According to EV93, the CoPSe (0 0 1) surface (P213) (thickness t = 13.8 Å) has an E_vac − E_VBM of 4.65 eV.

According to HISS, a neutral Cl vacancy in a sheet of CaPb2O2Cl2 (35-atom cell) (remark: doubtful) has an E_vac − E_VBM of 4.18 eV.

According to r2SCAN+D3(BJ), a sheet of Zr2S3Se (Pmn21) (1 layer) has an E_vac − E_VBM of 6.46 eV. In experiments on ZrS1.5Se0.5 (alloy, P-3m1), the ionisation energy is 6.74 eV ((001) face, photoemission threshold).

According to PBEsol, the (10-10) surface of Pb6Se5Te (P-3m1) (7.5 Å film) has an E_vac − E_VBM of 5.05 eV.